DFT results

Crystal & Space group & System & Method & Remark & Result & experiment \\
\hline
Sc4AlN5 & I4/mmm & external pressure of 2.5 GPa & r2SCAN & - & mean atomic volume 10.7 Å^3/atom & - \\
SrO2 (strontium dioxide) & I4/mmm & at the lattice parameters of BaO2 & LDA & - & hole effective mass (harmonic mean over directions) 2.264 m_e & - \\
YNbO4 (yttrium orthoniobate) & P2/c & -1.5% isotropic strain within the (010) plane & PET-OMat-S+D3(BJ) (machine-learned potential) & - & mean atomic volume 12.2 Å^3/atom & unstrained YNbO4 (C2/c): volume 12.36 Å³/atom (diffraction) \\
In2Ga5AlN8 & Cm & +4.5% isotropic strain within the (100) plane & PBEsol & - & mean atomic volume 13.0 Å^3/atom & - \\
Ga3P2As & Cc & -1% isotropic strain within the (001) plane & GFN1-xTB (tight binding) & - & energy relative to the unstrained structure 2.052 meV/atom; mean in-plane stress (negative in compression) -1.461 GPa & - \\
HfNb5N6 & P-6m2 & +1.2% uniaxial deformation along [11-20] & PBEsol & - & avg. transverse strain εT -0.280 % & - \\
YGa4BN6 & P3m1 & - & PBEsol & - & hole effective mass (harmonic mean over directions) 1.139 m_e & - \\
1T-SnSe2 & P-3m1 & +2.25% uniaxial strain along [11-20], other dimensions held & PBE+D3(BJ) & - & calculated VBM–CBM gap 0.22 eV & unstrained SnSe2 (P-3m1): band gap 1.23 eV (piezoreflectance and absorption) \\
NiHfO3 & R3c & at the lattice parameters of NiTiO3 & PBEsol & doubtful & hole effective mass (harmonic mean over directions) 3.665 m_e & - \\
PbSi4C7 & P-6 & - & PBE+D3 & doubtful: the gap is so narrow that the bands may be inverted & effective mass of electrons 0.05 m_e & - \\
WC-type TaC & P-6m2 & - & PBE & without LO-TO splitting & top zone-centre optical mode 496 cm-1 & - \\
δ-gallia & - & external pressure of 10 GPa & PBE & - & cell length a 9.261 Å; crystallographic density Dx 6.271 g cm⁻³; mean nearest-neighbor separation 1.938 Å; shortest bond length from O to its first coordination sphere 1.932 Å; maximum first-shell bond length around oxygen 2.035 Å; volumetric strain -4.847 % & Ga2O3 (Ia-3): a = 9.255 Å (film, X-ray diffraction); Ga2O3 (α, R-3c) at ambient pressure: density 6.44 g/cm³ (X-ray density) \\
Al4PAs3 & Amm2 & +2.25% isotropic strain within the (001) plane & PBE & - & cell length a 4.107 Å; b 8.212 Å; unit-cell parameter c 11.10 Å; crystallographic density Dx 3.226 g cm⁻³; mean nearest-neighbor separation 2.457 Å; shortest bond length from Al to its first coordination sphere 2.429 Å & - \\
Na2MnF6 & Fm-3m & - & PBEsol & - & modulus of rigidity (Hill average) 12.63 GPa; Young's modulus (Voigt–Reuss–Hill average) 33.06 GPa; single-crystal elastic constant C11 44.17 GPa; single-crystal elastic constant C12 21.08 GPa; single-crystal elastic constant C44 13.42 GPa; highest spin moment of any atom 2.698 μB & - \\
cubic perovskite SrNbO3 & - & -1% uniaxial deformation along [110] & LDA & without LO-TO splitting & top zone-centre optical mode 674 cm-1 & - \\
Sr2ZrSnS6 & P-3m1 & - & PBEsol & - & effective mass of electrons 0.36 m_e & - \\
Cs2SnSe3 & C2/m & - & r2SCAN & - & cell length a 14.89 Å; b 7.584 Å; unit-cell parameter c 10.68 Å; crystallographic density Dx 4.169 g cm⁻³; mean nearest-neighbor separation 2.885 Å; angle β between the conventional lattice vectors a and c 124.8 degrees & a = 14.634, b = 7.472 Å (crystal structure determination, on the paper's own axes) \\
Te & C2/m & at 4 GPa & PET-OMAD-S (machine-learned potential) & - & ΔH relative to Pm-3m -14.87 meV/atom & - \\
PdCoSi2 & Pmn21 & - & PBEsol & - & crystallographic density Dx 7.098 g cm⁻³; mean nearest-neighbor separation 2.307 Å; cell length a 3.235 Å; b 5.369 Å; unit-cell parameter c 5.967 Å; avg. NN distance at the Co site (10 neighbors) 2.551 Å & - \\
Hf3N4 (trihafnium tetranitride) & I-43d & +1.6% isotropic strain within the (001) plane & SevenNet-l3i5 (machine-learned potential) & - & mean atomic volume 15.8 Å^3/atom & - \\
beta-bismuth(I) iodide & C2/m & - & rev-vdW-DF2 & - & effective mass of electrons 0.17 m_e & electron mass 0.15 m_e (2.6e+18 carriers per cm³, in the basal plane, Shubnikov-de Haas cyclotron mass) \\
HfTi3Si8 & C222 & +1% isotropic strain within the (001) plane & PBEsol & - & maximum first-shell bond length around hafnium 2.867 Å; εzz (z normal to the (001) plane) -0.368 % & - \\
MgGeO3 (magnesium metagermanate) & C2/m & +1% isotropic strain within the (001) plane & PBEsol & - & maximum first-shell bond length around magnesium 2.171 Å; εzz (z normal to the (001) plane) -0.403 % & - \\
GaInN2 & R-3m & - & PBEsol & - & heat of formation -0.15 eV atom⁻¹ & - \\
LiFe6Ga4 & R-3m & -4.5% isotropic strain within the (0001) plane & PW91 & - & D(E) averaged from about 0.4 eV below to about 0.4 eV above EF 0.573 states/eV per atom; spin polarisation near the Fermi level -18.86 %; highest spin moment of any atom 1.896 μB & - \\
RuCo & R-3m & - & WC & not the ground state & D(E) averaged from about 0.2 eV below to about 0.2 eV above EF 1.373 states/eV per atom; average electron speed at the Fermi level 4.085 10⁵ m/s & - \\
Mo2SeTe3 & - & 2D sheet & WC & doubtful & ionization energy 5.13 eV & - \\
PtPdSi2 & Pmc21 & -3% biaxial strain in the (001) plane, other dimensions held & RPBE & doubtful: the k-mesh, or the interpolation on it, may be too coarse & D(E) averaged from about 0.2 eV below to about 0.2 eV above EF 0.246 states/eV per atom & - \\
InGaTe2 & I222 & - & MACE-MPA-0 (machine-learned potential) & - & mean atomic volume 31.3 Å^3/atom & - \\
NbMo & Pm-3m & - & AM05 & without LO-TO splitting & top zone-centre optical mode 261 cm-1 & - \\
cubic titanium trialuminide & - & - & EAM (force field) & - & ΘD (elastic) 552.9 K & TiAl3 (I4/mmm): Debye temperature 681 K (single crystal, 295 K, from elastic constants, ultrasonic velocities) \\
Ga6P5As & Pmm2 & +1.6% biaxial strain in the (100) plane, other dimensions held & PBEsol+D3(BJ) & - & energy relative to the unstrained structure 6.563 meV/atom; mean in-plane stress (negative in compression) 3.209 GPa & - \\